Crystal	Symmetry	Case	observed	Theory	Volume [A^3/atom]
ZrWSi	Pnma	-	-	DFT (r2SCAN)	17
lanthanum uranium oxide LaUO<sub>4</sub>	R-3m, #166	-	-	DFT (r2SCAN)	14
Li<sub>4</sub>Ni<sub>3</sub>SnP<sub>4</sub>O<sub>16</sub>	Pm, #6	-	-	r2SCAN+U+rVV10	11
lanthanum aluminum carbide La<sub>3</sub>AlC<sub>3</sub>	P2<sub>1</sub>/c, #14	treated as non-magnetic	-	DFT (r2SCAN)	19
TaV2O	Cmcm	no spin	-	DFT (r2SCAN)	12
strontium erbium oxide SrEr<sub>2</sub>O<sub>4</sub>	Pnma, #62	-	-	hybrid DFT (HSE06)	14
Sc3ZrO	P4/mmm	-	-	DFT (r2SCAN)	19
intermetallic Ba<sub>5</sub>Zn<sub>5</sub>In	P-6m2, #187	-	-	DFT (r2SCAN)	32
aragonite (calcium carbonate)	-	-	volume = 11.35 Å³/atom (diffraction)	r2SCAN+rVV10	11
V2Al5Ge5	Cmcm	-	volume = 16.61 Å³/atom (293 K, diffraction)	DFT (PBEsol)	16
indium vanadium oxide InV<sub>2</sub>O<sub>5</sub>	Cmcm, #63	-	-	hybrid DFT (HSE06)	12
K<sub>2</sub>SiAs<sub>2</sub>	Ibam, #72	-	-	DFT (r2SCAN)	30
zirconium antimonide Zr<sub>4</sub>Sb<sub>3</sub>	I-43d, #220	-	-	r2SCAN+rVV10	23
intermetallic Ti<sub>5</sub>Mn<sub>4</sub>In	P4/mmm, #123	-	-	DFT (r2SCAN)	15
potassium zinc oxide K<sub>2</sub>Zn<sub>3</sub>O<sub>4</sub>	C2/c, #15	-	-	hybrid DFT (HSE06)	15
barium iridium oxide BaIr<sub>2</sub>O<sub>6</sub>	P-31m, #162	-	-	DFT (r2SCAN)	15
intermetallic Li<sub>3</sub>Ni<sub>2</sub>In<sub>3</sub>	R3m, #160	-	-	DFT (r2SCAN)	15
intermetallic Zr<sub>4</sub>PdCd	P4/mmm, #123	-	-	DFT (r2SCAN)	21
BaSiF6	R-3m	-	volume = 13.08 Å³/atom (diffraction)	r2SCAN+U	13
calcium aluminum antimonide Ca<sub>5</sub>Al<sub>2</sub>Sb<sub>6</sub>	Pbam, #55	-	-	DFT (r2SCAN)	29
lanthanum nickel antimonide La<sub>3</sub>Ni<sub>3</sub>Sb<sub>4</sub>	I-43d, #220	-	-	DFT (r2SCAN)	23
Cu<sub>2</sub>SiTe<sub>3</sub>	Imm2, #44	-	-	r2SCAN+rVV10	26
dititanium nitride	P4/mmm, #123	-	Ti2N (I41/amd): volume = 12.58 Å³/atom (diffraction)	DFT (r2SCAN)	12
copper tin sulfide Cu<sub>4</sub>Sn<sub>7</sub>S<sub>16</sub>	R3m, #160	-	-	r2SCAN+rVV10	21
TiRh3	Pm-3m	-	volume = 13.96 Å³/atom (diffraction)	DFT (r2SCAN)	14
intermetallic La<sub>3</sub>NiPt	P2<sub>1</sub>/m, #11	-	-	DFT (r2SCAN)	27
NiBeP	F-43m	-	-	DFT (r2SCAN)	11
In<sub>2</sub>SiS	I-42d, #122	-	-	hybrid DFT (HSE06)	27
Ba8Sr7Rh(O2)16	P1	-	-	DFT (r2SCAN)	16
lithium neodymium selenide LiNd<sub>4</sub>Se<sub>5</sub>	I4/m, #87	-	-	DFT (r2SCAN)	26
trivanadium tetrasulfide	P6<sub>3</sub>/m, #176	-	volume = 16.99 Å³/atom (295 K, diffraction)	DFT (PBEsol)	16
WBi<sub>7</sub>As<sub>8</sub>S<sub>24</sub>	P1, #1	-	-	r2SCAN+rVV10	24